DFT results

With GGA-PBEsol, we obtain for Cs4AgAuPAs (Cm) a mean atomic volume of 34.0 Å³ per atom.
With rev-vdW-DF2, we obtain for MgTe (magnesium telluride) (R-3m) a mean atomic volume of 33.2 Å³ per atom. Experiment gives MgTe (P63mc) a volume of 32.42 Å³/atom (diffraction).
With vdW-DF-C09, we obtain for CsAuF6 (cesium hexafluoroaurate(V)) (R-3) ((10-10) plane strained biaxially by -3%) a mean atomic volume of 15.2 Å³ per atom.
Calculations on ZrTiRh (P4/nmm) with PET-OMat-S (machine-learned potential) yield a mean atomic volume of 17.5 Å³ per atom.